crystal	symmetry	system	functional	remark	result	experiment
Cu3Au-type Pd3Sn	-	(001)-plane biaxial strain: +3.6%, cell clamped out of plane	DFT-PBEsol	-	strain energy Es 42.33 meV per atom; mean in-plane stress (negative in compression) 11.27 GPa	-
tetragonal silver titanium telluride Ag4TiTe4	No. 121	(110)-plane biaxial strain: -4.5%	BLYP	-	strain energy Es 22.40 meV per atom; mean in-plane stress (negative in compression) -2.582 GPa	-
SiGeO4	C2/c	-	DFT-r2SCAN	-	density ρ 3.680 g/cm3; mean NN distance 1.640 angstrom; unit-cell parameter a 7.312 angstrom; unit-cell parameter b 12.87 angstrom; unit-cell edge length c 7.260 angstrom; lattice parameter β (conventional cell) 119.5 degrees	-
rhombohedral indium aluminum oxide InAlO3	No. 148	-	DFT-r2SCAN	-	atomic volume 10.5 Å3/atom	-
trigonal ordered InP0.5As0.25Sb0.25	No. 156	-	DFT-PBEsol	without LO-TO splitting	ω_max(Γ) 309 1/cm	-
tetragonal Ti-Zr-Rh compound Ti4ZrRh	No. 123	-	DFT-HSE06	without LO-TO splitting	ω_max(Γ) 333 1/cm	-
rhombohedral lanthanum nickel aluminum germanide LaNiAl4Ge2	No. 166	(0001)-plane biaxial strain: +1%	DFT-r2SCAN	without LO-TO splitting	ω_max(Γ) 337 1/cm	-
cubic manganese hexafluorozirconate	No. 225	(001)-plane biaxial strain: -0.5%	r2SCAN+rVV10	-	highest spin magnetic moment among all atomic sites 4.418 μB; strain energy Es 0.553 meV per atom; mean in-plane stress (negative in compression) -1.046 GPa	-
cubic Y-Ti-Al compound YTiAl4	No. 216	-	MACE-MPA-0 (machine-learned potential)	-	ΔEf -0.39 eV/atom	-
trigonal lead tin zinc telluride Pb2Sn2ZnTe5	No. 156	-	r2SCAN+SOC	-	calculated energy band gap 0.44 eV	-
S	Cmcm	-	vdW-DF3-opt1	-	lowest zone-center optical phonon frequency (negative if imaginary) 65.38 1/cm	-
TiVS3Se	Cm	-	r2SCAN+rVV10	-	mean bond length between the V site and its 6 nearest neighbours 2.403 angstrom	-
CaAuLi	Imm2	at 3 GPa	BEEF-vdW	-	atomic volume 21.5 Å3/atom	-
CuPt-ordered In0.5Al0.5P	No. 160	(0001)-plane biaxial strain: -1%	DSH	-	calculated energy band gap 2.02 eV	In0.5Al0.5P (alloy, F-43m): smallest direct gap = 2.61 eV (film, 6e+17 carriers per cm³, p-type cladding layer in laser structure, photoreflectance)
orthorhombic Ba2Y2AgAuSe2Te4	No. 38	-	DFT-PBEsol	-	lowest zone-center optical phonon frequency (negative if imaginary) 17.74 1/cm	-
L12 TiRh3	-	-3% [001] uniaxial strain	PET-OMAD-S (machine-learned potential)	without LO-TO splitting	ω_max(Γ) 234 1/cm	-
GeO2	Pna21	-0.5% uniaxial strain along [100]	DFT-r2SCAN	-	strain energy Es 0.049 meV per atom; uniaxial stress (tension positive) -0.207 GPa	-
monoclinic Fe-Ir compound Fe5Ir	No. 12	-	DFT-HSE06	-	magnetization M 2.62 μ_B/atom	-
orthorhombic cesium zinc iodide CsZnI3	No. 36	-	DFT-PBEsol	doubtful: it relaxed to a cell whose proportions differ from the given one's by over 8%	atomic volume 42.2 Å3/atom	-
cubic antiperovskite Ca3GeO	Pm-3m	-	DFT-r2SCAN	-	calculated energy band gap 0.24 eV	Ca3GeO (Imma): optical gap = 0.8 eV (from a Tauc plot for a direct gap, at room temperature, by diffuse reflectance, on a pressed powder)
tetragonal Ti-Co-Ag compound TiCoAg	No. 107	-	SCAN+rVV10	-	atomic volume 14.1 Å3/atom	-
orthorhombic cesium lutetium indium fluoride CsLuInF7	No. 38	-	DFT-HSE06	-	calculated energy band gap 7.02 eV	-
Co3Ni	Pm-3m	at 3 GPa	DFT-r2SCAN	-	lowest zone-center optical phonon frequency (negative if imaginary) 191.4 1/cm	-
Mg4Au4GaHg3	P-43m	-	MACE-MPA-0 (machine-learned potential)	-	polycrystalline longitudinal sound velocity 2.474 km s⁻¹; transverse sound velocity vt of the polycrystalline aggregate 0.694 km s⁻¹; θD^el 83.11 K	-